Calculated properties

When an atomically thin sheet of Sb2Se3 (space group Pnma) (layer number N = 1) is calculated with HSE06@PBE, the ionization energy is 5.48 eV. Experimentally, Sb2Se3 (orthorhombic, Pbnm setting, Pnma) has an ionisation energy of 5.13 eV ((100) face, XPS valence band edge and secondary electron cut-off).
We ran r²SCAN on Li_Mg (site 1 of 2) in MgZn2O3 (space group P3m1) (sublattice concentration 1/6) and found that its unit cell dimension a is 3.251 Å, its cell length c is 15.41 Å, its mean distance between the dopant and its 4 nearest neighbours is 1.985 Å and its relative change in volume per atom is -0.877 %.
When C substituting for N (site 4 of 6) in Al3B5N8 (space group Cm) (1 in 16) is calculated with optB86b-vdW (remark: doubtful), the total magnetic moment per cell is 0.497 Bohr magnetons and the maximum atom-resolved spin moment is 0.170 Bohr magnetons.
We ran GGA-PBE on TiNbGe2Si2 (space group C2) and found that its unit cell dimension a is 4.929 Å, its length of lattice vector b is 8.533 Å, its cell length c is 5.027 Å, its ρ_calc is 6.162 g/cm^3, its average nearest-neighbor distance is 2.600 Å and its cell angle beta (conventional cell) is 119.3 degrees.